Computed values

Crystal & Symmetry & Case & experimental value & Theory & Remark & Result \\
\hline
MoWS$_2$Se$_2$ & P$\bar{6}$m2, #187 & - & - & GFN1-xTB (tight binding) & - & cell volume per atom 18.2 Å³/atom \\
zinc-blende AlAs & F-43m & -3% biaxial strain in the (001) plane & - & GFN1-xTB (tight binding) & - & E$_{strained}$ − E$_{unstrained}$ 10.68 meV atom⁻¹; average in-plane stress (tensile positive) -2.740 GPa \\
ZrGeO$_4$ & P$\bar{4}$m2, #115 & - & - & DFT-HSE06 & - & calculated band gap 2.60 eV \\
NiPtCo$_2$Si$_4$ & Pm, #6 & (001) in-plane biaxial strain of -0.5% & - & WC & - & mean density of states in a window of roughly ±0.2 eV centred on E$_F$ 0.255 states/eV per atom \\
TiZrSi$_2$ & Pmc2$_1$, #26 & ε_[001] = +2%, uniaxial & - & DFT-r2SCAN & - & longest Ti–X distance (X = first-shell neighbor) 2.855 Å; mean ε$_{trans}$ -0.525 % \\
MgGeO$_3$ ilmenite & - & at a pressure of 3 GPa & MgGeO3 (Pbca) at ambient pressure: optical gap 5.68 eV (polycrystal, 295 K, diffuse reflectance) & HSE06@PBE & - & calculated band gap 5.91 eV \\
ScBiFe2O6 & R3 & +4.5% biaxial strain in the (0001) plane & - & DFT-PBEsol & doubtful: the run may have ended in a false, metastable or unconverged electronic or spin state & net magnetization 0.93 Bohr magnetons per atom \\
Cu$_4$AgPt & Cm, #8 & - & - & PET-OMat-S (machine-learned potential) & - & lowest optical-branch frequency at the BZ center (negative for an imaginary mode) 102.4 1/cm \\
VTi$_3$O$_8$ & P6$_3$mc, #186 & - & - & CHGNet 0.3.0 (machine-learned potential) & - & total energy with respect to the Cmmm (form 1) structure 69.18 meV atom⁻¹ \\
InAl2As3 & Imm2 & - & - & DFT-PBE & - & incompressibility 61 GPa \\
Cr3Si-type Nb$_3$Sb & - & (001) in-plane biaxial strain of +1.6% & - & DFT-PBEsol & doubtful & mean density of states in a window of roughly ±0.2 eV centred on E$_F$ 0.484 states/eV per atom \\
Al$_3$Ga$_4$PAs$_6$ & R3m, #160 & at a pressure of 3 GPa & - & SCAN & - & calculated direct band gap 1.284 eV \\